Calculated properties

Crystal	Symmetry	System	experiment	Functional	Remark	Result
SrCa4S5	C2/m	-	-	PBEsol	-	mh* (harmonic average over directions) 0.478 m_0; Hill shear modulus 39.90 GPa; E_Hill 97.84 GPa; ν_VRH 0.226; isotropic aggregate VP 6.209 km/s
Fe4PtNi	-	slab model of the (110) surface, around 8 Å in thickness, indices relative to the ordered structure's axes	-	r2SCAN	-	workfunction 4.96 eV
Fe4Co2PtNi9	Pmmm	Ga_{Ni} (site 2 of 5), dopant: Ga, 5.56%	-	PBEsol	-	density of states within about 0.4 eV of the Fermi energy 0.862 states/eV per atom; spin polarization ratio near the Fermi energy -52.70 %; M_tot per cell 39.81 μB; largest single-site spin moment (m_max) 2.896 μB
Cu2HgSnS2Te2	Fmm2	Ag substituting for Hg, 1 in 4	-	PBEsol	-	substitution energy 0.07 eV
MgAl2GeN4	I-42m	neutral Al vacancy, 40-atom cell	-	MGGAC	-	calculated widest DOS gap near the Fermi level EF 2.588 eV; calculated energy gap between occupied and unoccupied states 0.740 eV
PuRu2Si2	I4/mmm	-	-	PBEsol	-	a-axis lattice constant 4.098 angstrom; length of lattice vector c 9.691 angstrom; volumetric mass density 10.25 g/cm3; mean nearest-neighbour distance 2.521 angstrom; minimum interatomic distance 2.362 angstrom
Ba2Au4Ga3Sn	P-4m2	neutral Ba vacancy, 30-atom cell	-	HSE06	-	density of states within about 0.4 eV of the Fermi energy 0.375 states/eV per atom
CaRuO4	I41/amd	Os_{Ru}, on 1 of 8 sublattice sites	-	HSE06	doubtful: two programs disagree under PBEsol	substitution energy -0.24 eV
MgGa2Te4	R-3m	sheet, 2 layers	-	HSE06+D3	-	ionisation energy 4.91 eV
LaAuO	P4/nmm	(101) surface, 10.6 Å film	-	AM05	-	ionisation energy 3.79 eV
Cd5HgSSe5	R3	H_{i}^{0}, 24-atom supercell, elemental reference states	-	SCAN+rVV10	doubtful: it includes the strain energy of another functional's geometry	ΔEf 1.43 eV
VRu	-	(110) film, about 8 Å thick, with Cu for the outermost Ru	-	PBEsol	-	density of states within about 0.2 eV of the Fermi energy 1.128 states/eV per atom; spin polarization ratio near the Fermi energy 31.27 %; largest single-site spin moment (m_max) 1.711 μB
Pd3Ag2Al	C2/m	Tl_{Al}, on 1 of 6 sublattice sites	-	PBEsol	-	density of states within about 0.4 eV of the Fermi energy 0.266 states/eV per atom
BaPt4In	F-43m	Cs_{Ba}, on 1 of 4 sublattice sites	-	PBEsol	-	density of states within about 0.4 eV of the Fermi energy 0.444 states/eV per atom
Cd3Hg2STe4	R3m	(11-20) surface, 6.8 Å film	-	LDA	-	ionisation energy 5.39 eV
InGa2Al2P5	I-4m2	(100) surface, 7.8 Å film	-	LDA	doubtful: it includes the strain energy of another functional's geometry	specific surface energy 0.97 J m⁻²
HgAl4Sb4Te	Cm	-	-	SevenNet-l3i5 (machine-learned potential)	-	volume per atom 31.4 Å3/atom
M-fergusonite samarium orthoniobate	-	-	-	MACE-MPA-0 (machine-learned potential)	-	volume per atom 13.4 Å3/atom
PuSi	Pnma	(001) surface, 8.4 Å film	-	GAM	-	workfunction 3.56 eV
Ti4MoC4N	R-3m	Bi substituting for Mo, 1 in 4	-	LDA	-	density of states within about 0.4 eV of the Fermi energy 0.341 states/eV per atom
digallium tetraiodide (GaI2)	C2	-	GaI2 (R3c): volume 39.97 Å³/atom (diffraction)	LDA	-	volume per atom 35.3 Å3/atom
HfSnS4	Pmc21	sheet, 2 layers	-	rVV10	-	cleaving energy 0.36 J m⁻²
TiCo2NiSi5	P3m1	Mn substituting for Ti, 1 in 4	-	PBEsol	-	density of states within about 0.4 eV of the Fermi energy 0.378 states/eV per atom; spin polarization ratio near the Fermi energy 1.20 %; M_tot per cell 1.108 μB; largest single-site spin moment (m_max) 1.511 μB
Sn3Ge2Si	Pmm2	Al_{Si} (site 1 of 2), on 1 of 4 sublattice sites	-	r2SCAN	-	substitution energy -0.21 eV
Cu2ZnGeTe4	I-4	Ir_{Cu} (site 2 of 2), on 1 of 8 sublattice sites	-	r²SCAN+D3(BJ)	doubtful	substitution energy 1.60 eV
Na2LaTlI6	R3	Vac_{Na}^{0} (site 2 of 2), supercell size: 30 atoms	-	LDA	doubtful: the moment doesn't fit the electron count, so bands are partly filled on this k-mesh	M_tot per cell 0.548 μB; largest single-site spin moment (m_max) 0.084 μB
GaAl2P3 (010)	Cmc21	thickness t = 10.0 Å	-	SCAN	-	electron affinity 3.68 eV
MgSbSe2I (100)	C2/m	thickness t = 19.8 Å	-	PBEsol	-	electron affinity 4.47 eV
plutonium(III) iodide (PuI3)	Cmcm	2D slab, 2 layers thick	-	LDA+U	-	electron affinity 5.15 eV
Li2Al2Se3S	C2	-	-	HSE06	-	calculated band gap 4.08 eV
Rh2In2Sn (100)	P4/mbm	thickness t = 3.5 Å	-	HISS+SOC	doubtful	workfunction 4.19 eV
Zr3NO	R-3	-	-	r2SCAN	-	E_form -1.96 eV/atom